According to PET-OMat-S+D3(BJ) (machine-learned potential), Ba2SCl2 [P-3m1, trigonal] (remark: without LO-TO splitting) has a highest-frequency Γ mode without LO–TO splitting of 189 cm^-1.
According to r2SCAN meta-GGA, MoPt3 [Pmmn] (-0.8% biaxial strain in the (100) plane) (remark: without LO-TO splitting) has a highest-frequency Γ mode without LO–TO splitting of 197 cm^-1.
As measured, FeGe (cubic B20, P213) has a highest zone-centre phonon of 290 cm⁻¹ (single crystal, far-infrared reflectivity). At the GGA-PBEsol level, hexagonal FeGe [P6/mmm] (remark: without LO-TO splitting) shows a highest-frequency Γ mode without LO–TO splitting of 346 cm^-1.
At the PET-OMat-S (machine-learned potential) level, BaCa3Pd [I4mm, tetragonal] (remark: without LO-TO splitting) shows a highest-frequency Γ mode without LO–TO splitting of 183 cm^-1.
Experimentally, IrO2 (rutile, P42/mnm) has a highest zone-centre phonon of 752 cm⁻¹ (A1g, highest of Raman-active modes only, Raman scattering). According to GGA-PBEsol, pyrite-type iridium(IV) oxide (remark: without LO-TO splitting) has a highest-frequency Γ mode without LO–TO splitting of 701 cm^-1.
At the GGA-PBEsol level, TiWCoCu [Pmmm, orthorhombic] (remark: without LO-TO splitting) shows a highest-frequency Γ mode without LO–TO splitting of 333 cm^-1.
According to PET-OMat-S (machine-learned potential), Ru5Ni [P-6m2, hexagonal] (remark: without LO-TO splitting) has a highest-frequency Γ mode without LO–TO splitting of 262 cm^-1.
At the MACE-MPA-0 (machine-learned potential) level, HfCo2Cu [P4/mmm, tetragonal] (at the lattice parameters of HfRh2Cu) (remark: without LO-TO splitting) shows a highest-frequency Γ mode without LO–TO splitting of 165 cm^-1.
At the r2SCAN meta-GGA level, InGaAl2N3As [Cm, monoclinic] (remark: without LO-TO splitting) shows a highest-frequency Γ mode without LO–TO splitting of 636 cm^-1.
According to r2SCAN meta-GGA, TiNi2Si2 [I4/mmm] (remark: without LO-TO splitting) has a highest-frequency Γ mode without LO–TO splitting of 554 cm^-1.
At the PET-OMat-S (machine-learned potential) level, Al3NPAs [Imm2, orthorhombic] (remark: without LO-TO splitting) shows a highest-frequency Γ mode without LO–TO splitting of 503 cm^-1.
At the GGA-PBEsol level, pyrite-type ruthenium(IV) sulfide (9 GPa) (remark: without LO-TO splitting) shows a highest-frequency Γ mode without LO–TO splitting of 465 cm^-1.
According to r2SCAN meta-GGA, Al3B2As5 [R3m] (-1.2% biaxial strain in the (10-10) plane) (remark: without LO-TO splitting) has a highest-frequency Γ mode without LO–TO splitting of 679 cm^-1.
According to HSE12, Sn2Si2CGe3 [Amm2, orthorhombic] (remark: without LO-TO splitting) has a highest-frequency Γ mode without LO–TO splitting of 556 cm^-1.
According to EAM (force field), Ni2Cu2Al [I4/mmm, tetragonal] (-2% isotropic strain within the (001) plane) (remark: without LO-TO splitting) has a highest-frequency Γ mode without LO–TO splitting of 283 cm^-1.
According to HISS+SOC, Ba2AuAs [Fm-3m, cubic] (remark: without LO-TO splitting) has a highest-frequency Γ mode without LO–TO splitting of 101 cm^-1.
According to DFT-LDA, Sc3Sn [P6_3/mmc, hexagonal] (remark: without LO-TO splitting) has a highest-frequency Γ mode without LO–TO splitting of 255 cm^-1.
At the r2SCAN meta-GGA level, Ga3AlAs4 [P3m1, trigonal] (remark: without LO-TO splitting) shows a highest-frequency Γ mode without LO–TO splitting of 371 cm^-1.
According to r2SCAN meta-GGA, Ca2NbN3 [C2/c] (remark: without LO-TO splitting) has a highest-frequency Γ mode without LO–TO splitting of 759 cm^-1.
At the GGA-PBEsol level, Hf2TiNbN4 [P3m1, trigonal] (remark: without LO-TO splitting) shows a highest-frequency Γ mode without LO–TO splitting of 674 cm^-1.
At the PET-OMAD-S (machine-learned potential) level, BaCaLa2Cu [P4/mmm, tetragonal] (remark: without LO-TO splitting) shows a highest-frequency Γ mode without LO–TO splitting of 202 cm^-1.
At the PET-MAD-S 1.6 (machine-learned potential) level, Mo2RuIr5Al4 [I4/mmm, tetragonal] (+1.6% [100] uniaxial strain) (remark: without LO-TO splitting) shows a highest-frequency Γ mode without LO–TO splitting of 403 cm^-1.
At the r2SCAN meta-GGA level, V4IrAu [P4/mmm, tetragonal] (remark: without LO-TO splitting) shows a highest-frequency Γ mode without LO–TO splitting of 291 cm^-1.
At the GAM level, aluminium [P6/mmm, hexagonal] (remark: without LO-TO splitting) shows a highest-frequency Γ mode without LO–TO splitting of 383 cm^-1.
At the PET-OMat-S (machine-learned potential) level, WRh [P4/mmm, tetragonal] (remark: without LO-TO splitting) shows a highest-frequency Γ mode without LO–TO splitting of 174 cm^-1.
Experiment gives LiZnP (F-43m) a highest zone-centre phonon of 363 cm⁻¹ (Raman scattering). At the GGA-PBEsol level, Nowotny–Juza lithium zinc phosphide (remark: without LO-TO splitting) shows a highest-frequency Γ mode without LO–TO splitting of 379 cm^-1.
According to GGA-PBEsol, Zn5S2Se2Te [R3m, rhombohedral] (remark: without LO-TO splitting) has a highest-frequency Γ mode without LO–TO splitting of 327 cm^-1.
According to GGA-PBEsol, TiNbAl2 [P4/mmm] (remark: without LO-TO splitting) has a highest-frequency Γ mode without LO–TO splitting of 328 cm^-1.
According to GGA-PBEsol, ZnPt5 [C2/m, monoclinic] (remark: without LO-TO splitting) has a highest-frequency Γ mode without LO–TO splitting of 201 cm^-1.
According to GGA-PBEsol, RhSn2 [Fm-3m, cubic] (remark: without LO-TO splitting) has a highest-frequency Γ mode without LO–TO splitting of 163 cm^-1.
According to GGA-PBEsol, LiGaSi2O6 [C222, orthorhombic] (remark: without LO-TO splitting) has a highest-frequency Γ mode without LO–TO splitting of 1143 cm^-1.
According to GGA-PBEsol, Ba4SSe3 [Cmmm, orthorhombic] (-2.4% isotropic strain within the (100) plane) (remark: without LO-TO splitting) has a highest-frequency Γ mode without LO–TO splitting of 189 cm^-1.